formula	symmetry	method	rigidity modulus [GPa]	Young's modulus E [GPa]	expt.
CuMg7(O2)8	P-1	r2SCAN meta-GGA	74	190	-
UZr2N3	C2/m	r2SCAN meta-GGA	122	311	-
Sr3Al2Si2	Immm	r2SCAN meta-GGA	34	82	-
CePt2Be2N	I4/mmm	DFT (PBEsol)	60	162	-
ordered ZrGe0.25Si1.75	P-1	r2SCAN meta-GGA	96	231	-
ScPd4Au4	I4/mmm	r2SCAN meta-GGA	51	139	-
MnPt4	I4/m	r2SCAN meta-GGA	73	199	-
Ba6As3O2	I4/mmm	r²SCAN+rVV10	17	44	-
antipolar orthorhombic HfO2	-	r2SCAN meta-GGA	124	317	HfO2 (P21/c): shear modulus 109.2 GPa (powder, sonic resonance at room temperature); HfO2 (monoclinic, P21/c): Young's modulus 246 GPa (ceramic, 298 K)
CaZnGa3	I-4m2	r²SCAN+rVV10	47	116	-
HoSc2Fe9	R-3m	r2SCAN meta-GGA	65	164	-
Ru2Ir	Cmcm	r2SCAN meta-GGA	190	485	-
Fe4Ni15As	C2/m	r2SCAN meta-GGA	98	255	-
Ti8Nb2CrSb5	I422	DFT (PBEsol)	66	171	-
Ru3Rh7	C2/m	r2SCAN meta-GGA	182	454	-
ordered CaTe0.25S0.75	Pm-3m	r2SCAN meta-GGA	37	90	-
Zr2Ni4Zn3	C2/m	r2SCAN meta-GGA	63	167	-
wurtzite InN	P63mc	r²SCAN+rVV10	56	148	-
MnP-type ZrTe	Pnma	r²SCAN+rVV10	51	130	-
SrGaSn	P63/mmc	r²SCAN+rVV10	32	78	-
Ti2CuSb3	P-4m2	r²SCAN+rVV10	57	144	-
SrNi4As2	P42/mnm	r2SCAN meta-GGA	59	153	-
C4O2N10	P21/c	r²SCAN+rVV10	5	13	-
UAs2	P4/nmm	r²SCAN+rVV10	57	143	-